Calculated properties

We ran DFT (r2SCAN) on Mn₃BaO₆ [C2/m] and found that its volume per atom is 11 Å3/atom.

We ran DFT (r2SCAN) on MoGe₆₃ [P4̄3m] and found that its volume per atom is 23 Å3/atom.

When GaSrSbO₅ [C2/c] is calculated with DFT (r2SCAN), the volume per atom is 13 Å3/atom.

We ran DFT (r2SCAN) on Pd4Au [I4/m] and found that its volume per atom is 15 Å3/atom.

We ran DFT (r2SCAN) on Sc₅SiS₄ [I4/m] and found that its volume per atom is 18 Å3/atom.

We ran DFT (r2SCAN) on Sn₃SrCs₄Se₉ [R3] and found that its volume per atom is 36 Å3/atom. In experiments on it, the volume is 34.71 Å³/atom (293 K, diffraction).

When PdTb₂BaO₅ [P4/mbm] is calculated with DFT (r2SCAN), the volume per atom is 14 Å3/atom. Experimentally, PdTb2BaO5 (P4/mbm) has a volume of 14.06 Å³/atom (diffraction).

When VInTe₂O₈ [P2₁/c] is calculated with r2SCAN+U+rVV10, the volume per atom is 14 Å3/atom. Experimentally, VInTe2O8 (P21/c) has a volume of 14.09 Å³/atom (200 K, diffraction).

When Ni₈Zn₇CuO₁₆ [C2/m] is calculated with hybrid DFT (HSE06), the volume per atom is 9 Å3/atom.

When Ga₂Hf [I4₁/amd] is calculated with DFT (r2SCAN), the volume per atom is 17 Å3/atom. In the lab, Ga2Hf (I41/amd) shows a volume of 17.36 Å³/atom (diffraction).

When MgCd2Te2S [Imm2] is calculated with r2SCAN+rVV10, the volume per atom is 30 Å3/atom.

When Nb₂TiZnPb₄O₁₂ [Pma2] (no spin) is calculated with DFT (r2SCAN), the volume per atom is 14 Å3/atom.